We ran PBEsol+DMFT at 600 K with a fixed double counting, paramagnetic on ScZr3Cr8Al6C6 (Cm) (double counting: fixed, bands: pbesol, kelvin: 600) and found that its DMFT-calculated electronic gap of the paramagnet is 0.0 eV, its correlation-induced mass enhancement calculated with DMFT is 1.43, its DMFT electronic specific heat coefficient per formula unit is 68.7 mJ/(mol K²), its maximum persistent local magnetic moment along one axis in the paramagnetic state (DMFT) is 0.51 Bohr magnetons and its highest DMFT-calculated instantaneous local moment along the quantization axis is 2.00 Bohr magnetons. When MnHfB4 (P6/mmm, hexagonal) is calculated with r²SCAN+DMFT at 600 K with a fixed double counting, paramagnetic, the DMFT-calculated electronic gap of the paramagnet is 0.0 eV, the highest DMFT-calculated instantaneous local moment along the quantization axis is 2.53 Bohr magnetons and the DMFT persistent local moment is 1.83 Bohr magnetons. When CoFe4Nb2Zr (R3m, rhombohedral) (double counting: fixed, bands: pbesol, kelvin: 600) is calculated with PBEsol+DMFT at 600 K with a fixed double counting, paramagnetic, the DMFT-calculated electronic gap of the paramagnet is 0.0 eV, the correlation-induced mass enhancement calculated with DMFT is 1.96, the DMFT electronic specific heat coefficient per formula unit is 63.9 mJ/(mol K²), the maximum persistent local magnetic moment along one axis in the paramagnetic state (DMFT) is 0.97 Bohr magnetons and the highest DMFT-calculated instantaneous local moment along the quantization axis is 2.05 Bohr magnetons. We ran r²SCAN+DMFT at 600 K with a fixed double counting, paramagnetic on AuCu4Pd5Ni2 (P-3m1, trigonal) and found that its DMFT-calculated electronic gap of the paramagnet is 0.0 eV. We ran r²SCAN+DMFT at 600 K with a fixed double counting, paramagnetic on Mn3Sc2Si (P63/mmc, hexagonal) (double counting: fixed, bands: r2scan, kelvin: 600) and found that its DMFT-calculated electronic gap of the paramagnet is 0.0 eV, its maximum persistent local magnetic moment along one axis in the paramagnetic state (DMFT) is 1.09 Bohr magnetons and its highest DMFT-calculated instantaneous local moment along the quantization axis is 2.35 Bohr magnetons. When Cu3Co2Y (Cmmm, orthorhombic) (double counting: fixed, bands: r2scan, kelvin: 600) is calculated with r²SCAN+DMFT at 600 K with a fixed double counting, paramagnetic, the DMFT-calculated electronic gap of the paramagnet is 0.0 eV, the maximum persistent local magnetic moment along one axis in the paramagnetic state (DMFT) is 0.53 Bohr magnetons and the highest DMFT-calculated instantaneous local moment along the quantization axis is 1.47 Bohr magnetons. We ran PBEsol+DMFT at 600 K with a fixed double counting, paramagnetic on Ti5K2Te8 (Pm, monoclinic) (double counting: fixed, bands: pbesol, kelvin: 600) and found that its DMFT-calculated electronic gap of the paramagnet is 0.0 eV, its correlation-induced mass enhancement calculated with DMFT is 1.75, its DMFT electronic specific heat coefficient per formula unit is 85.8 mJ/(mol K²), its maximum persistent local magnetic moment along one axis in the paramagnetic state (DMFT) is 0.78 Bohr magnetons and its highest DMFT-calculated instantaneous local moment along the quantization axis is 1.75 Bohr magnetons. When Pd5Te2 (C2/m, monoclinic) is calculated with PBEsol+DMFT at 600 K with a fixed double counting, paramagnetic, the DMFT-calculated electronic gap of the paramagnet is 0.0 eV, the correlation-induced mass enhancement calculated with DMFT is 1.05, the DMFT electronic specific heat coefficient per formula unit is 8.9 mJ/(mol K²), the highest DMFT-calculated instantaneous local moment along the quantization axis is 0.67 Bohr magnetons and the maximum persistent local magnetic moment along one axis in the paramagnetic state (DMFT) is 0.02 Bohr magnetons. We ran PBEsol+DMFT at 600 K with no U on the anions, paramagnetic on NbMgO3 (R3c, rhombohedral) (double counting: following, bands: pbesol, kelvin: 600) and found that its DMFT-calculated electronic gap of the paramagnet is 0.0 eV, its correlation-induced mass enhancement calculated with DMFT is 1.44, its DMFT electronic specific heat coefficient per formula unit is 15.8 mJ/(mol K²), its maximum persistent local magnetic moment along one axis in the paramagnetic state (DMFT) is 0.45 Bohr magnetons and its highest DMFT-calculated instantaneous local moment along the quantization axis is 1.58 Bohr magnetons. When BaFe2Al9 (P6/mmm) (double counting: fixed, bands: r2scan, kelvin: 600) is calculated with r²SCAN+DMFT at 600 K with a fixed double counting, paramagnetic, the DMFT-calculated electronic gap of the paramagnet is 0.0 eV, the correlation-induced mass enhancement calculated with DMFT is 1.18, the DMFT electronic specific heat coefficient per formula unit is 19.3 mJ/(mol K²), the maximum persistent local magnetic moment along one axis in the paramagnetic state (DMFT) is 0.22 Bohr magnetons and the highest DMFT-calculated instantaneous local moment along the quantization axis is 1.58 Bohr magnetons. Experiment gives BaFe2Al9 (hexagonal BaFe2Al9 type, P6/mmm) a band gap of 0 eV (metallic, no gap). When Mo3VLi2N6 (Cm, monoclinic) (double counting: following, bands: r2scan, kelvin: 600) is calculated with r²SCAN+DMFT at 600 K, paramagnetic, the DMFT-calculated electronic gap of the paramagnet is 0.0 eV, the maximum persistent local magnetic moment along one axis in the paramagnetic state (DMFT) is 0.90 Bohr magnetons and the highest DMFT-calculated instantaneous local moment along the quantization axis is 1.71 Bohr magnetons. When Fe10Mo2Tb (Immm, orthorhombic) (double counting: fixed, kelvin: 600) is calculated with PBEsol+DMFT at 600 K with a fixed double counting, paramagnetic (remark: 4f levels left out; 4f moments left out), the DMFT-calculated electronic gap of the paramagnet is 0.0 eV, the correlation-induced mass enhancement calculated with DMFT is 2.50, the DMFT electronic specific heat coefficient per formula unit is 157.8 mJ/(mol K²), the maximum persistent local magnetic moment along one axis in the paramagnetic state (DMFT) is 1.40 Bohr magnetons and the highest DMFT-calculated instantaneous local moment along the quantization axis is 2.24 Bohr magnetons. We ran r²SCAN+DMFT at 600 K with a fixed double counting, paramagnetic on trigonal dititanium carbide (R-3m, rhombohedral) (double counting: fixed, bands: r2scan, kelvin: 600) and found that its DMFT-calculated electronic gap of the paramagnet is 0.0 eV, its correlation-induced mass enhancement calculated with DMFT is 1.14, its maximum persistent local magnetic moment along one axis in the paramagnetic state (DMFT) is 0.07 Bohr magnetons and its highest DMFT-calculated instantaneous local moment along the quantization axis is 1.55 Bohr magnetons. We ran PBEsol+DMFT at 600 K with a fixed double counting, paramagnetic on TiMn2Te4 (C2/m, monoclinic) and found that its DMFT-calculated electronic gap of the paramagnet is 0.0 eV, its highest DMFT-calculated instantaneous local moment along the quantization axis is 4.13 Bohr magnetons and its maximum persistent local magnetic moment along one axis in the paramagnetic state (DMFT) is 4.04 Bohr magnetons. When CaMo6S8 (R-3) is calculated with PBEsol+DMFT at 600 K with a fixed double counting, paramagnetic, the DMFT-calculated electronic gap of the paramagnet is 0.0 eV, the correlation-induced mass enhancement calculated with DMFT is 1.13, the DMFT electronic specific heat coefficient per formula unit is 28.8 mJ/(mol K²), the highest DMFT-calculated instantaneous local moment along the quantization axis is 1.72 Bohr magnetons and the maximum persistent local magnetic moment along one axis in the paramagnetic state (DMFT) is 0.18 Bohr magnetons. When CaMo6S8 (R-3) is measured, the band gap is 0 eV (Chevrel phase, a metal, no gap). We ran PBEsol+DMFT at 600 K with a fixed double counting, paramagnetic on Pb4Pd5CoSe4 (P2/m, monoclinic) (double counting: fixed, bands: pbesol, kelvin: 600) and found that its DMFT-calculated electronic gap of the paramagnet is 0.0 eV, its maximum persistent local magnetic moment along one axis in the paramagnetic state (DMFT) is 1.55 Bohr magnetons and its highest DMFT-calculated instantaneous local moment along the quantization axis is 1.82 Bohr magnetons. We ran r²SCAN+DMFT at 600 K, paramagnetic on SrVO3 (P63/mmc) (double counting: following, bands: r2scan, kelvin: 600) and found that its DMFT-calculated electronic gap of the paramagnet is 0.0 eV. We ran r²SCAN+DMFT at 600 K with U = 4.5 eV and a fixed double counting, paramagnetic on MoTi3 (Fm-3m, cubic) (u: 4.5, double counting: fixed, bands: r2scan, kelvin: 600) and found that its DMFT-calculated electronic gap of the paramagnet is 0.0 eV, its correlation-induced mass enhancement calculated with DMFT is 1.26, its maximum persistent local magnetic moment along one axis in the paramagnetic state (DMFT) is 0.36 Bohr magnetons and its highest DMFT-calculated instantaneous local moment along the quantization axis is 1.77 Bohr magnetons. When TiGeSi (Cmcm, orthorhombic) is calculated with PBEsol+DMFT at 600 K with a fixed double counting, paramagnetic, the DMFT-calculated electronic gap of the paramagnet is 0.0 eV, the correlation-induced mass enhancement calculated with DMFT is 1.13, the DMFT electronic specific heat coefficient per formula unit is 2.0 mJ/(mol K²), the highest DMFT-calculated instantaneous local moment along the quantization axis is 1.64 Bohr magnetons and the maximum persistent local magnetic moment along one axis in the paramagnetic state (DMFT) is 0.06 Bohr magnetons. We ran r²SCAN+DMFT at 600 K with a fixed double counting, paramagnetic on MnFeAl2 (I4/mmm) (double counting: fixed, bands: r2scan, kelvin: 600) and found that its DMFT-calculated electronic gap of the paramagnet is 0.0 eV, its maximum persistent local magnetic moment along one axis in the paramagnetic state (DMFT) is 2.77 Bohr magnetons and its highest DMFT-calculated instantaneous local moment along the quantization axis is 3.07 Bohr magnetons. We ran PBEsol+DMFT at 600 K with a fixed double counting, paramagnetic on Mn2MoB4 (Immm, orthorhombic) (double counting: fixed, kelvin: 600) and found that its DMFT-calculated electronic gap of the paramagnet is 0.0 eV, its DMFT persistent local moment is 1.50 Bohr magnetons and its DMFT instantaneous local magnetic moment is 2.37 Bohr magnetons. When Fe2Nb4Ge (Cmmm, orthorhombic) (double counting: fixed, bands: r2scan, kelvin: 600) is calculated with r²SCAN+DMFT at 600 K with a fixed double counting, paramagnetic, the DMFT-calculated electronic gap of the paramagnet is 0.0 eV, the maximum persistent local magnetic moment along one axis in the paramagnetic state (DMFT) is 1.00 Bohr magnetons and the highest DMFT-calculated instantaneous local moment along the quantization axis is 1.99 Bohr magnetons. When YGeRuO6 (P-31c, trigonal) (u: 4.7, double counting: following, bands: pbesol, kelvin: 600) is calculated with PBEsol+DMFT at 600 K with U = 4.7 eV, paramagnetic, the DMFT-calculated electronic gap of the paramagnet is 1.3 eV, the maximum persistent local magnetic moment along one axis in the paramagnetic state (DMFT) is 2.41 Bohr magnetons and the highest DMFT-calculated instantaneous local moment along the quantization axis is 2.72 Bohr magnetons. We ran PBEsol+DMFT at 600 K with U = 6.9 eV and a fixed double counting, paramagnetic on Mn3Al2B3 (Cmcm) (u: 6.9, double counting: fixed, bands: pbesol, kelvin: 600) and found that its DMFT-calculated electronic gap of the paramagnet is 0.0 eV, its correlation-induced mass enhancement calculated with DMFT is 2.34, its DMFT electronic specific heat coefficient per formula unit is 57.3 mJ/(mol K²), its maximum persistent local magnetic moment along one axis in the paramagnetic state (DMFT) is 0.96 Bohr magnetons and its highest DMFT-calculated instantaneous local moment along the quantization axis is 2.10 Bohr magnetons. When GaMn22B6 (F-43m, cubic) is calculated with r²SCAN+DMFT at 600 K with a fixed double counting, paramagnetic, the DMFT-calculated electronic gap of the paramagnet is 0.0 eV, the DMFT instantaneous local magnetic moment is 3.37 Bohr magnetons and the DMFT persistent local moment is 3.08 Bohr magnetons. We ran r²SCAN+DMFT at 600 K with a fixed double counting, paramagnetic on ordered Zr0.5Ti0.5Zn2 (F-43m, cubic) (double counting: fixed, bands: r2scan, kelvin: 600) and found that its DMFT-calculated electronic gap of the paramagnet is 0.0 eV, its maximum persistent local magnetic moment along one axis in the paramagnetic state (DMFT) is 0.92 Bohr magnetons and its highest DMFT-calculated instantaneous local moment along the quantization axis is 1.87 Bohr magnetons. When AlNiCo3Si3 (P1, triclinic) (double counting: fixed, bands: r2scan, kelvin: 600) is calculated with r²SCAN+DMFT at 600 K with a fixed double counting, paramagnetic, the DMFT-calculated electronic gap of the paramagnet is 0.0 eV, the correlation-induced mass enhancement calculated with DMFT is 1.29, the DMFT electronic specific heat coefficient per formula unit is 4.5 mJ/(mol K²), the maximum persistent local magnetic moment along one axis in the paramagnetic state (DMFT) is 0.09 Bohr magnetons and the highest DMFT-calculated instantaneous local moment along the quantization axis is 1.29 Bohr magnetons. We ran r²SCAN+DMFT at 600 K with a fixed double counting, paramagnetic on GaMnCrNbC2 (P-6m2, hexagonal) (double counting: fixed, bands: r2scan, kelvin: 600) and found that its DMFT-calculated electronic gap of the paramagnet is 0.0 eV, its maximum persistent local magnetic moment along one axis in the paramagnetic state (DMFT) is 1.27 Bohr magnetons and its highest DMFT-calculated instantaneous local moment along the quantization axis is 2.28 Bohr magnetons. We ran PBEsol+DMFT at 600 K with a fixed double counting, paramagnetic on CrFeAl10 (P312) (double counting: fixed, bands: pbesol, kelvin: 600) and found that its DMFT-calculated electronic gap of the paramagnet is 0.0 eV, its correlation-induced mass enhancement calculated with DMFT is 1.43, its DMFT electronic specific heat coefficient per formula unit is 17.6 mJ/(mol K²), its DMFT persistent local moment is 0.59 Bohr magnetons and its DMFT instantaneous local magnetic moment is 2.19 Bohr magnetons. When Y6Fe3Ni (R-3m) (double counting: fixed, bands: r2scan, kelvin: 600) is calculated with r²SCAN+DMFT at 600 K with a fixed double counting, paramagnetic, the DMFT-calculated electronic gap of the paramagnet is 0.0 eV, the correlation-induced mass enhancement calculated with DMFT is 1.42, the DMFT electronic specific heat coefficient per formula unit is 63.1 mJ/(mol K²), the maximum persistent local magnetic moment along one axis in the paramagnetic state (DMFT) is 0.73 Bohr magnetons and the highest DMFT-calculated instantaneous local moment along the quantization axis is 1.89 Bohr magnetons. When Fe4LiN4 (I4/m, tetragonal) (double counting: fixed, bands: r2scan, kelvin: 600) is calculated with r²SCAN+DMFT at 600 K with a fixed double counting, paramagnetic, the DMFT-calculated electronic gap of the paramagnet is 0.0 eV, the maximum persistent local magnetic moment along one axis in the paramagnetic state (DMFT) is 0.99 Bohr magnetons and the highest DMFT-calculated instantaneous local moment along the quantization axis is 2.15 Bohr magnetons. We ran PBEsol+DMFT at 600 K with U = 6.5 eV and a fixed double counting, paramagnetic on Pd3NiSe (P21, monoclinic) (u: 6.5, double counting: fixed, bands: pbesol, kelvin: 600) and found that its DMFT-calculated electronic gap of the paramagnet is 0.0 eV, its correlation-induced mass enhancement calculated with DMFT is 1.58, its DMFT electronic specific heat coefficient per formula unit is 11.6 mJ/(mol K²), its maximum persistent local magnetic moment along one axis in the paramagnetic state (DMFT) is 0.32 Bohr magnetons and its highest DMFT-calculated instantaneous local moment along the quantization axis is 1.03 Bohr magnetons.